DFT results

[PBE] ordered Sn0.25Ge0.25Si0.5O2 (Pm), -1% biaxial strain in the (010) plane: average volume per atom = 9.4 Å3/atom
[PBEsol] ordered Sc0.5Al0.5Hf2N (P-6m2): average volume per atom = 16.3 Å3/atom
[r2SCAN] ordered Sc0.5In0.5N (R-3m), -1.5% uniaxial strain along [0001]: average volume per atom = 11.9 Å3/atom
[LDA] InGa (Aem2), +2.4% uniaxial strain along [001]: average volume per atom = 23.2 Å3/atom
[PET-MAD-S 1.6 (machine-learned potential)] ZrTiTaN3 (P-3m1), P-3m1 order with 33% unlike pairs: average volume per atom = 10.8 Å3/atom
[MACE-MPA-0 (machine-learned potential)] ordered Hg0.5Zn0.5Se0.5Te0.5 (R3m): average volume per atom = 24.5 Å3/atom
[PBE] In2GaAs3 (I-4m2), -1.6% biaxial strain in the (001) plane: average volume per atom = 27.1 Å3/atom
[LAK] In5N2As3 (C2), -0.5% biaxial strain in the (001) plane: average volume per atom = 23.3 Å3/atom
[PBE] AuIn2 (R3m), +1.5% uniaxial strain along [0001]: average volume per atom = 25.1 Å3/atom [experiment: unstrained AuIn2 (Fm-3m): volume = 22.91 Å³/atom (diffraction)]
[PBE] HfSnO4 (P-4m2): average volume per atom = 11.7 Å3/atom
[LDA] MgSnO3 (magnesium metastannate) (I4/mcm): average volume per atom = 11.8 Å3/atom
[SevenNet-0 (machine-learned potential)] In2AlN3 (Cmc2_1): average volume per atom = 14.1 Å3/atom